compound, symmetry, case, method, remark, result, measured
CsPd3Bi2, I4mm, -, r2SCAN+rVV10, -, crystallographic density Dx 9.14 g cm⁻³; decomposition energy (negative if stable) 93 meV atom⁻¹; cohesive energy 3.48 eV atom⁻¹; density of states at the Fermi energy 0.72 per eV per atom, -
SnAs2O7, "C2/c, #15", -, r2SCAN+rVV10, -, enthalpy of formation -1.48 eV atom⁻¹, -
strontium hydride iodide (SrHI), "P4/nmm, #129", -, vdW-DF3-opt2, -, crystallographic density Dx 4.72 g cm⁻³; decomposition energy (negative if stable) -47 meV atom⁻¹, "density 4.43 g/cm³ (PbClF type, 298 K)"
BaTa2O11As2, "R-3m, #166", -, r2SCAN meta-GGA, -, mean atomic volume 15.6 Å3/atom, -
dinickel silicide (Ni2Si), "I4/mmm, #139", "(103)-oriented surface, NSP calculation", DFT (PBE), -, work function Φ 5.01 eV, Ni2Si (Pnma): work function 4.9 eV
thallous arsenate (Tl3AsO4), "P63, #173", -, r2SCAN+rVV10, -, magnetic moment per atom 0.00 Bohr magnetons per atom, -
ZnHgGeS4 (112), "I-4, #82", -, r2SCAN+rVV10, -, semilocal ionization energy 7.40 eV; EA (semi-local DFT) 5.57 eV, -
GeNbS2 (10-13), "P-6m2, #187", -, r2SCAN meta-GGA, -, specific surface energy 0.15 J/m^2, -
PbMgC2O6, "R-3, #148", -, HSE06 hybrid DFT, -, theoretical VBM–CBM gap 5.78 eV, -
Ru2TbP2, "I4/mmm, #139", -, r2SCAN meta-GGA, -, crystallographic density Dx 9.01 g cm⁻³; decomposition energy (negative if stable) -31 meV atom⁻¹; density of states at the Fermi energy 0.37 per eV per atom, -
Os2Lu2I, "P-6m2, #187", -, r2SCAN meta-GGA, -, mean atomic volume 26.0 Å3/atom, -
Sc2CF2, "P-3m1, #164", -, r2SCAN meta-GGA, -, enthalpy of formation -2.70 eV atom⁻¹, -
elpasolite cesium sodium scandium chloride, -, -, "r2SCAN with spin-orbit coupling, ΔSCF scaled to measurement", -, A-band (¹S_0 → ³P_1) absorption energy EA of trivalent bismuth 3.91 eV, -
SnSiO4, "Cmcm, #63", -, "r2SCAN+rVV10, averaged at 300 K", -, average effective mass of holes 1.66 m0, -
Ir8U4Si8H, "Fmm2, #42", NSP calculation, r2SCAN meta-GGA, -, crystallographic density Dx 13.97 g cm⁻³; cohesive energy 6.41 eV atom⁻¹; density of states at the Fermi energy 0.89 per eV per atom, -
ThBa2N2, "P-3m1, #164", -, r2SCAN+rVV10, the magnetic order is undecided, magnetic moment per atom 0.02 Bohr magnetons per atom, -
trilithium tantalate (Li3TaO4), "P2/c, #13", -, HSE06 hybrid DFT, -, theoretical VBM–CBM gap 6.11 eV, "Li3TaO4 (alloy, Fm-3m): band gap 4.65 eV"
"GaN: GaN with 1 C and 1 Mg added, and 2 Ga and 1 N removed, in charge state −2, structure 4b38c0", -, -, our DFT code (PBEsol), -, total energy change from the initial state -0.13 eV, -
"550 °C-grown GaSb + 20% GaAs alloy (anion share 0.42, Zn dopant at 10^15.3 atoms/cm³)", -, -, VASP (PBEsol), -, log₁₀ of the free-hole density nh in cm⁻³ 18.58; acceptor level EA 0.0126 eV; log10 of the compensating charge concentration in cm⁻³ 12.42; supersaturation of the dopant -1.26 eV, -
YNbN2, R-3m, -, DFT (PBE), -, mean atomic volume 12.3 Å3/atom, -
Ba2SiSe4, "P21/m, #11", -, r2SCAN+rVV10, -, mean atomic volume 30.0 Å3/atom, -
rhombohedral perovskite mercury titanate, "R-3c, #167", -, r2SCAN+rVV10, -, magnetic moment per atom 0.00 Bohr magnetons per atom, -
Cu3Mn4As4, "I-42m, #121", -, r2SCAN meta-GGA, -, theoretical VBM–CBM gap 0.00 eV, -
YLiRb2F6, "Fm-3m, #225", -, r2SCAN meta-GGA, -, theoretical VBM–CBM gap 8.10 eV, -